First-principles data

With r2SCAN+rVV10, we obtain for WNi4Al3 in I4/mmm an E_f of -0.39 eV per atom.
Calculations on Cs2Pt3Te4 in Fmmm with r2SCAN yield an atomic volume of 34.7 Å^3/atom.
Calculations on Ta4Mo in R-3m with EAM (force field) yield a stiffness matrix element C44 of 69.88 GPa, a Poisson's ratio (Hill) of 0.330, a vL (polycrystal) of 4.436 km s⁻¹, a transverse acoustic velocity vT in polycrystalline form of 2.232 km s⁻¹ and a Debye temperature (elastic) of 287.2 K.
With HSE06, we obtain for Hf3ZrCN3 in Pm-3m a frequency of the lowest Γ-point optical mode (negative values denote imaginary frequencies) of 155.2 cm⁻¹.
In the lab, Pb2O3 (P21/c) shows a formation enthalpy of -491.7 kJ/mol, or -1.019 eV/atom (298 K). Calculations on Pb2O3 in R-3 with SevenNet-0 (machine-learned potential) yield an E_f of -1.00 eV per atom.
Calculations on CsIBr6 in R-3m with PBEsol yield a Debye temperature (elastic) of 102.1 K.
In experiments on Cu2HgSnS4 (I-42m), the band gap is 0.9 eV (powder, diffuse reflectance). With N12, we obtain for Cu2HgSnS4 in I-42m (remark: doubtful: so small a gap may close between the k-points) a calculated band gap Eg of 0.08 eV.
With r2SCAN, we obtain for YInCu2O4 in R-3m (2 + 2 superlattice) an E_f of -1.98 eV per atom.